{"formula": "tetragonal Hf2 O8 Ti1 Zr1", "sg": "P-42m", "case": "-1% biaxial strain in the (001) plane", "xc": "MACE-MPA-0 (machine-learned potential)", "volume [Å³/atom]": 10.9}
{"formula": "rhombohedral Ge3 Mg4 Se5 Te2", "sg": "R3m", "xc": "PBEsol", "volume [Å³/atom]": 22.4}
{"formula": "Ag2CuIn2", "sg": "I4mm", "xc": "AM05", "volume [Å³/atom]": 18.3}
{"formula": "hexagonal Fe1 Ni3", "sg": "P63/mmc", "xc": "LDA", "volume [Å³/atom]": 10.2, "expt.": "Fe1 Ni3 (Pm-3m): volume = 11.14 Å³/atom (diffraction)"}